DFT results

According to HSE06@PBE, HfOS in P213 (+3% [001] uniaxial strain) has a theoretical min. direct gap of 4.743 eV.
According to HSE06 hybrid DFT, Na3InCl6 in R3 (external pressure of 2 GPa) has a theoretical min. direct gap of 5.300 eV.
At the HSE06+D3(BJ) level, S in P21/c (-1.2% biaxial strain in the (100) plane) shows a theoretical min. direct gap of 3.367 eV.
According to GLLB-SC, A-type Y2O3 in P-3m1 has a theoretical min. direct gap of 7.751 eV. Experiment gives Y2O3 (Ia-3) a band gap of 5.6 eV (approximate).
At the r2SCAN+D4 level, Hg2Zn3Se4Te in R3m (at 4 GPa) shows a theoretical min. direct gap of 0.265 eV.
At the M05-2X level, Tl3Na6SbAs2O12 in I222 shows a theoretical min. direct gap of 6.702 eV.
According to TASK, Ga6AlN2P5 in Cm has a theoretical min. direct gap of 1.844 eV.
According to EV93, LiCoC4O4 in P-43m (external pressure of 2 GPa) has a theoretical min. direct gap of 4.134 eV.
According to evGW0@r2SCAN, Ca2ZnO3 in P-3m1 has a theoretical min. direct gap of 5.427 eV.
At the HSE06 hybrid DFT level, PbGe2Cl6 in C2/m (-2% [100] uniaxial strain) shows a theoretical min. direct gap of 3.707 eV and a hole conductivity effective mass (directional harmonic mean) of 2.382 m_e.
At the HSE06 hybrid DFT level, ordered TlCuS0.5Te0.5 in Amm2 shows a theoretical min. direct gap of 0.943 eV.
According to r2SCANh, Ba2Bi2O5 in P21/c (+0.75% uniaxial strain along [010]) has a theoretical min. direct gap of 2.998 eV.
According to HSE06+D3(BJ), C8H6Br4 in P-1 has a theoretical min. direct gap of 4.085 eV.
At the DFT-LDA level, Y3ScO6 in R3 (-1.6% [0001] uniaxial strain) shows a theoretical min. direct gap of 4.415 eV.
At the HSE06 hybrid DFT level, CaSn2Te3 in P-3m1 (biaxially strained by -1% in the (0001) plane) shows a theoretical min. direct gap of 0.952 eV, a hole conductivity effective mass (directional harmonic mean) of 0.141 m_e, an energy relative to the unstrained structure of 1.399 meV atom⁻¹ and a direction-averaged in-plane stress σip (positive for tension) of -0.670 GPa.
According to HSE06@PBE, RbGaHf2O6 in P4/mmm (biaxially strained by +4.5% in the (110) plane) has a theoretical min. direct gap of 3.336 eV.
At the HSE06 hybrid DFT level, CaZn2O3 in Immm (external pressure of 5 GPa) shows a theoretical min. direct gap of 3.770 eV.
At the HSE06@PBE level, K2CdH4 in I4/mmm (using the K2MgH4 cell parameters) shows a theoretical min. direct gap of 3.909 eV.
At the r2SCAN meta-GGA level, wurtzite ZnS in P63mc shows a theoretical min. direct gap of 2.777 eV. Measurements on ZnS (P63mc) find a band gap of 3.91 eV (2H, 2 K, gap at Gamma).
According to DFT-LDA, ordered GaSb0.6As0.4 in C2 has a theoretical min. direct gap of 0.199 eV.
At the PBE0 level, Li2CdTe2 in P21/m (external pressure of 1 GPa) shows a theoretical min. direct gap of 2.183 eV.
According to DD-RSH-CAM, Ba2GaVO6 in Fm-3m (using the Ba2GaNbO6 cell parameters) has a theoretical min. direct gap of 3.596 eV.
According to DD-RSH-CAM, NaLaAg2Cl6 in R3 (external pressure of 6 GPa) has a theoretical min. direct gap of 5.740 eV.
At the HSE06 hybrid DFT level, chalcopyrite CuBSe2 (biaxially strained by +0.5% in the (100) plane) shows a theoretical min. direct gap of 2.451 eV, a median optical transition energy E_med of 6.290 eV, an energy relative to the unstrained structure of 0.864 meV atom⁻¹ and a direction-averaged in-plane stress σip (positive for tension) of 0.785 GPa.
According to M06, MgTe in P-3m1 has a theoretical min. direct gap of 3.450 eV. When MgTe (F-43m) is measured, the band gap is 3.5 eV (quoted in the Experimental column of Table 1).
At the GGA-PBEsol level, K2Te5 in C2/m shows a theoretical min. direct gap of 0.464 eV.
At the HSE06 hybrid DFT level, Pb3Mg2Se5 in R-3m (biaxially strained by -1% in the (11-20) plane) shows a theoretical min. direct gap of 1.005 eV, an energy relative to the unstrained structure of 1.661 meV atom⁻¹ and a direction-averaged in-plane stress σip (positive for tension) of -1.022 GPa.
According to HSE06 hybrid DFT, NaAlS2 in I-42d (using the AgAlS2 cell parameters) has a theoretical min. direct gap of 5.185 eV.
At the HSE06 hybrid DFT level, K2Ga2As3 in P21/c shows a theoretical min. direct gap of 1.830 eV and a hole conductivity effective mass (directional harmonic mean) of 0.402 m_e.
According to HSE06 hybrid DFT, SrMgO4 in C2 (biaxially strained by +0.5% in the (100) plane) has a theoretical min. direct gap of 5.313 eV, a hole conductivity effective mass (directional harmonic mean) of 1.840 m_e, a median optical transition energy E_med of 12.38 eV, an energy relative to the unstrained structure of 0.250 meV atom⁻¹ and a direction-averaged in-plane stress σip (positive for tension) of 0.993 GPa.
According to HSE06 hybrid DFT, ordered PdTe0.5Se0.5S in P1 (biaxially strained by -0.5% in the (001) plane) has a theoretical min. direct gap of 1.625 eV.
At the GGA-PBEsol level, NaLuSe2 in R-3m shows a theoretical min. direct gap of 2.809 eV.